First-principles data

1. InAl2NP2 (I-4m2): HSE06 calculated band gap 1.0 eV
2. Cd1 Pb1 S1 Se1 (R3m): LAK (remark: doubtful: it includes the strain energy of another functional's geometry) formation energy -0.6 eV per atom
3. Cr1 Li1 O4 Ti1 (Imma), (010) in-plane biaxial strain of +1.6%: rigid-ion Morse (force field) energy relative to the unstrained cell 4.682 meV/atom, mean in-plane stress, positive in tension 4.317 GPa
4. In6 N1 Sb5 (P-4m2): r2SCAN density of states within about 0.4 eV of the Fermi level 0.127 states/eV per atom
5. NdMn2Si2 (I4/mmm), +0.75% uniaxial strain along [110]: PBEsol calculated band gap 0.0 eV
6. Cd1 Hg1 Se1 Te1 (R3m), +0.5% uniaxial deformation along [0001]: PBEsol volume 32 Å³ per atom
7. Ba1 Sn2 Zn2 (P4/nmm), (001) in-plane biaxial strain of +1%: PBEsol volume 25 Å³ per atom; vs measured: unstrained Ba1 Sn2 Zn2 (P4/nmm): volume = 24.92 Å³/atom (diffraction)
8. C4 Fe3 Ru1 (R3), -2.25% biaxial strain parallel to (11-20), zero out-of-plane strain: AM05 (remark: doubtful: it includes the strain energy of another functional's geometry) energy relative to the unstrained cell 16.02 meV/atom
9. cubic Li3Sb, with the lattice vectors of Li3Bi: PBE bulk modulus 24 GPa
10. N4 Nb1 Ta1 Zr2 (Pmm2), (001) in-plane biaxial strain of -1%: r2SCAN longest distance from N to its first shell of neighbours 2.305 Å, strain normal to the (001) plane 0.611 %
11. Ge2 Ru1 (Cmce): r2SCAN density 8.437 g/cm³, mean distance to the nearest neighbour 2.528 Å, lattice constant a 11.82 Å, lattice constant b 5.724 Å, lattice constant c 5.732 Å, mean distance from the Ru site to its 9 nearest neighbours 2.591 Å
12. Cu (Fm-3m): PBEsol bulk modulus 165 GPa; vs measured: bulk modulus = 138 GPa (293 K)
13. Fe3 Ga1 O6 (R3), with the lattice vectors of InFe3O6: HSE06 magnetic moment 0.5 μB per atom
14. Sc2Y2AlN5 (R3m): PBEsol formation energy -1.7 eV per atom
15. Mn1 Ru1 (Pm-3m): WC spin polarisation near the Fermi level 63.20 %, largest spin moment on one atom 2.905 μB
16. S3 Te1 Ti1 W1 (P3m1): r2SCAN calculated band gap 0.0 eV
17. ordered Ta0.5Nb0.5O2 (Cmmm), at 10 GPa: TPSS density of states within about 0.2 eV of the Fermi level 0.451 states/eV per atom
18. Al1 Cu1 Se4 Si1 (I-4): PW91+U electron effective mass 0.20 electron masses
19. PtNi6Al (P4/mmm): PBEsol density of states within about 0.2 eV of the Fermi level 1.405 states/eV per atom, spin polarisation near the Fermi level -57.08 %, largest spin moment on one atom 0.367 μB
20. CoZnAl (F-43m): MACE-MPA-0 (machine-learned potential) volume 15 Å³ per atom
21. 2H-WSSe: PBE+D3(BJ) electron effective mass 0.47 electron masses
22. Al8 Cu3 Ir1 (C2): optB88-vdW density of states within about 0.4 eV of the Fermi level 0.351 states/eV per atom
23. Cd1 Cu2 O4 Sn1 (C2/m), (001) in-plane biaxial strain of +2%: PET-MAD-S 1.6 (machine-learned potential) energy relative to the unstrained cell 8.077 meV/atom, mean in-plane stress, positive in tension 4.575 GPa
24. Ge2 N4 Si1 (P21/m), (001) in-plane biaxial strain of +1.5%: PBE longest distance from Ge to its first shell of neighbours 1.880 Å, strain normal to the (001) plane -1.100 %
25. Au1 Ge1 Li2 (F-43m), at 3 GPa: PBE volume 15 Å³ per atom; vs measured: Au1 Ge1 Li2 (F-43m) at ambient pressure: volume = 14.68 Å³/atom (diffraction)
26. 4H-SiC (P63mc), started as P63mc: PET-MAD-S 1.6+D3(BJ) (machine-learned potential) volume 10 Å³ per atom; vs measured: SiC (R3m): volume = 10.33 Å³/atom (diffraction)
27. LiNiO2 (C2/m), +4.5% biaxial strain in the (100) plane: r2SCAN calculated band gap 0.0 eV; vs measured: unstrained LiNiO2 (R-3m): band gap = 0.4 eV (powder)
28. zinc-blende AlAs (F-43m), +2.25% shear strain between [110] and [001]: PBE energy relative to the unstrained cell 1.933 meV/atom, shear stress 1.166 GPa
29. Mg2SnO4 (P-3m1): rigid-ion Morse (force field) volume 12 Å³ per atom
30. Ca6BiPbN2 (Fm-3m): LDA volume 22 Å³ per atom
31. Sn6SSe2Te3 (C2/m): PET-OMat-S (machine-learned potential) formation energy -0.4 eV per atom
32. rutile (TiO2), (001) in-plane biaxial strain of +0.5%: PBEsol (remark: without LO-TO splitting) highest zone-center phonon 787 cm⁻¹; vs measured: unstrained TiO2 (rutile, P42/mnm): highest zone-centre phonon = 826 cm⁻¹ (Raman)